We ran DFT (LDA) on Se2TaTe2Zr in P-3m1 (at 2 GPa) and found that its density of states within about 0.2 eV of the Fermi level is 0.488 states/eV per atom.
We ran rVV10 on Hf2PSiTe2 in P-4m2 and found that its density of states within about 0.2 eV of the Fermi level is 0.224 states/eV per atom.
We ran DFT (r2SCAN) on sodium oxide (Na2O) in P63/mmc and found that its volume is 22.1 Å³/atom. Experimentally, Na2O (Fm-3m) has a volume of 14.25 Å³/atom (diffraction).
We ran PET-OMat-S+D3(BJ) (machine-learned potential) on C12H4F4Cl2O2 in P-1 (at 4 GPa) and found that its lowest optical phonon at the zone centre (negative if imaginary) is 79.18 cm⁻¹.
We ran SevenNet-0 (machine-learned potential) on C4Hf2TiW in C2/m and found that its shear modulus (Hill average) is 114.0 GPa, its Young's modulus (Hill average) is 298.0 GPa, its Poisson's ratio (Hill average) is 0.306, its longitudinal speed of sound in a polycrystal is 5.934 km/s, its transverse speed of sound in a polycrystal is 3.135 km/s and its elastic Debye temperature is 463.7 K.
We ran DFT-PBEsol on CNNaO in R3m (at 8 GPa) and found that its change in volume is -18.23 %.
When ordered Fr2MgSe1.5S0.5 in Cm is calculated with MS2 (remark: doubtful: it includes the strain energy of another functional's geometry), the formation energy is -1.32 eV/atom.
When Fe14CoPd in I4/mmm is calculated with MACE-MPA-0 (machine-learned potential) (remark: without LO-TO splitting), the highest zone-center phonon frequency is 257 cm-1.
When ordered Hg0.5Zn0.5S0.75Te0.25 in R3m is calculated with DFT-PBEsol, the volume is 24.2 Å³/atom.
We ran MACE-MPA-0 (machine-learned potential) on FeNi6Zn in P4/mmm and found that its formation energy is -0.11 eV/atom.
When ordered Al0.75Ga0.25N in Pm-3m is calculated with SCAN, the volume is 8.5 Å³/atom.
When ordered Ba0.5Sr0.5Pb2O3 in Amm2 is calculated with DFT-PBEsol, the formation energy is -1.68 eV/atom.
We ran MACE-MPA-0 (machine-learned potential) on CaCuHP in P63mc and found that its bulk modulus is 68 GPa.
We ran CHGNet 0.3.0 (machine-learned potential) on CGaRe2 in P63/mmc (at 2.5 GPa) and found that its volume is 12.5 Å³/atom.
When lead metaantimonate (PbSb2O6) in P-31m (at 5 GPa) is calculated with WC, the volume is 14.3 Å³/atom. In experiments on PbSb2O6 (P-31m) at ambient pressure, the volume is 14.49 Å³/atom (diffraction).
We ran DFT (r2SCAN) on Fe7Ge6Zr4 in Im-3m (+4.5% (001) biaxial strain, out-of-plane dimension fixed) and found that its density of states within about 0.4 eV of the Fermi level is 0.719 states/eV per atom, its spin polarisation near the Fermi level is -45.92 %, its largest spin moment on one atom is 2.975 μB, its energy relative to the unstrained cell is 47.77 meV/atom and its mean in-plane stress, positive in tension is 10.53 GPa.
We ran hybrid DFT (HSE06) on ordered CuGa0.5Al0.5S2 in I-4 and found that its volume is 18.8 Å³/atom.
When O6Pt2Sn in C2/m (under +4.5% shear between [001] and [010]) is calculated with SevenNet-l3i5+D3(BJ) (machine-learned potential), the energy relative to the unstrained cell is 3.299 meV/atom and the shear stress is 1.844 GPa.
When strontium orthovanadate (Sr3V2O8) in C2 (-0.8% biaxial strain parallel to (001)) is calculated with DFT-PBEsol (remark: doubtful), the hole mass (harmonic mean over directions) is 1.965 m_e.
We ran r2SCAN+rVV10 on ordered MoOI0.5Cl3.5 in P1 (+1.5% (100) biaxial strain, out-of-plane dimension fixed) and found that its calculated smallest direct gap is 0.793 eV.
When AuCuPd4Sn4 in Pm (uniaxial strain ∥ [010]: +1.2%) is calculated with DFT-PBEsol, the density of states within about 0.2 eV of the Fermi level is 0.360 states/eV per atom, the energy relative to the unstrained cell is 0.806 meV/atom and the uniaxial stress, positive in tension is 1.169 GPa.
When CRhY in P42/mmc is calculated with HSE12s, the volume is 16.4 Å³/atom.
When AsCdPSn in Ama2 (C2 ordering, 58% unlike pairs) is calculated with PET-OMat-S (machine-learned potential), the volume is 27.8 Å³/atom.
When Li8Si in I4/mmm is calculated with hybrid DFT (HSE06) (remark: doubtful: it includes the strain energy of another functional's geometry), the formation energy is -0.09 eV/atom.